DFT results

* MnCr2 (space group C2/m), biaxially strained by -3% in the (010) plane: r²SCAN lattice constant a 8.570 Å, lattice constant b 2.866 Å, lattice constant c 5.448 Å, density 8.320 g/cm³, mean distance to the nearest neighbour 2.374 Å, shortest distance from Cr to its first shell of neighbours 2.374 Å
* ordered Hf0.5Ti0.5Zr2Si2 (space group P4/m), biaxially strained by -2% in the (001) plane: r²SCAN lattice constant a 6.825 Å, lattice constant c 3.794 Å, density 6.612 g/cm³, mean distance to the nearest neighbour 2.588 Å, shortest distance from Ti to its first shell of neighbours 2.675 Å, longest distance from Ti to its first shell of neighbours 2.675 Å
* indium(II) sulfide (space group Pnnm), under uniaxial strain of +3% in the [100] direction: HSE lattice constant a 5.028 Å, lattice constant b 10.49 Å, lattice constant c 3.940 Å, density 4.694 g/cm³, mean distance to the nearest neighbour 2.517 Å, shortest distance from In to its first shell of neighbours 2.517 Å; vs experimental value: InS (orthorhombic, Pnnm): a = 4.451, b = 10.65, c = 3.946 Å (single crystal, 275 K, single-crystal X-ray diffraction, on the paper's own axes); unstrained InS (Pnnm): density = 5.18 g/cm³
* Ti2GaC MAX phase (space group P63/mmc), +1.2% uniaxial strain along [0001]: r²SCAN lattice constant a 3.065 Å, lattice constant c 13.52 Å, density 5.357 g/cm³, mean distance to the nearest neighbour 2.295 Å, shortest distance from Ga to its first shell of neighbours 2.847 Å, longest distance from Ga to its first shell of neighbours 3.065 Å; vs experimental value: unstrained Ti2GaC (MAX phase, P63/mmc): a = 3.07, c = 13.52 Å